ordered Ta₀.₂₅Nb₀.₇₅N (P6̄m2), -0.75% uniaxial strain along [0001] | DFT (PBEsol) | DOS within ~0.2 eV of EF: 0.098 states/eV per atom | energy relative to the unstrained structure: 1.518 meV/atom | axial stress under uniaxial loading (tensile positive): -5.867 GPa
ordered Mg₀.₂₅Cd₀.₇₅O (P3m1) | DFT (PBEsol) | formation energy: -1.41 eV atom⁻¹
gadolinium sesquioxide (P3̄m1), on the lattice of La2O3 | r2SCAN meta-GGA (remark: without LO-TO splitting) | highest phonon wavenumber at q = 0 (without LO–TO splitting): 424 cm⁻¹ [expt.: unstrained Gd2O3 (Ia-3): highest zone-centre phonon 569 cm⁻¹ (powder, Raman)]
TlRbNiF4 (I4mm) | LDA+U | magnetization M: 0.29 μB/atom
Pb2ZrSnO6 (P4mm), +0.5% biaxial strain in the (110) plane | DFT (PBE) | calculated band gap: 2.25 eV
Fe₅Pt (P3̄m1) | DFT (PBEsol) (remark: doubtful: it includes the strain energy of another functional's geometry) | formation energy: 0.12 eV atom⁻¹
In₃P₂As (I4̄m2) | WC | average volume per atom: 26.2 Å³ per atom
InAlO₃ (P6₃/mmc), at 9 GPa | HSE06@PBE | calculated minimum direct band gap: 4.455 eV
Mg3Al2O6 (R3m), -0.8% biaxial strain in the (0001) plane | PBE+D3 | electron effective mass: 0.36 m_0
C14 TiZn₂ | PET-OMat-S (machine-learned potential) | average volume per atom: 15.2 Å³ per atom [expt.: volume 15.19 Å³/atom (diffraction)]
Au₂In (P6₃/mmc) | PW91 | average volume per atom: 19.6 Å³ per atom
InGaS2 (R3m) | HSE06@PBE | calculated minimum direct band gap: 1.638 eV
gallium monophosphide | DFT-LDA | electron effective mass: 0.30 m_0 [expt.: electron mass 0.35 m_e (zincblende, X minimum)]
ordered Hf₀.₇₅Ti₀.₂₅O₂ (C222) | LAK (remark: doubtful) | electron effective mass: 1.15 m_0
TaNbO₅ (Pmc2₁) | AM05 (remark: doubtful) | electron effective mass: 0.72 m_0
MnCuB8 (C2/m) | PET-OMat-S (machine-learned potential) | formation energy: 0.15 eV atom⁻¹